SrCdP2O7 (P21/c) was studied in r2SCAN, where its E_f equals -2.58 eV/atom. Within r2SCAN+rVV10, PdPbO4 (P2/c) is found to have an E_f of -0.70 eV/atom. Within r2SCAN, Na5O4H3 (Cm) is found to have an E_f of -1.38 eV/atom. Experiment gives NaMgH3 (Pnma) a formation enthalpy of -145 kJ/mol (from hydrogen's equilibrium pressures). perovskite sodium magnesium hydride was studied in r2SCAN, where its E_f equals -0.31 eV/atom. Within r2SCAN+rVV10, LuBa2LiSi2 (Pmc2_1) is found to have an E_f of -0.49 eV/atom. Within PBE, Ba2CuS (P-3m1) is found to have an E_f of -1.02 eV/atom. Within r2SCAN, magnesium boron nitride (P4/mmm) is found to have an E_f of -0.99 eV/atom. CuTi3PS4 (P2/m) was studied in r2SCAN, where its E_f equals -1.28 eV/atom. sodium bismuthate(V) (R3c) was studied in r2SCAN, where its E_f equals -1.24 eV/atom. Within r2SCAN+rVV10, ThSiS (I4/mmm) is found to have an E_f of -1.52 eV/atom. CdNi4B4 (Pmmn) was studied in r2SCAN, where its E_f equals -0.18 eV/atom. Within r2SCAN, Ru5Lu2B4 (Fmmm) is found to have an E_f of -0.52 eV/atom.